{"formula": "GaS", "sg": "R-3m", "case": "+1.2% uniaxial strain along [11-20]", "xc": "HSE06+D3", "V/N [Å^3/atom]": 22.0, "expt.": "unstrained GaS (P63/mmc): volume = 21.57 Å³/atom (diffraction)"}
{"formula": "TiSOCl₆", "sg": "P-1, no. 2", "xc": "rev-vdW-DF2", "V/N [Å^3/atom]": 24.2}
{"formula": "MoF₆", "sg": "P-31m, no. 162", "xc": "rev-vdW-DF2", "remark": "doubtful: two programs disagree under rev-vdW-DF2", "V/N [Å^3/atom]": 14.9, "expt.": "MoF6 (Pnma): volume = 14.16 Å³/atom (diffraction)"}
{"formula": "Cs₂MnF₅", "sg": "P4/mmm, no. 123", "case": "+1.5% (001) biaxial strain", "xc": "PBEsol", "remark": "not the ground state", "V/N [Å^3/atom]": 21.6}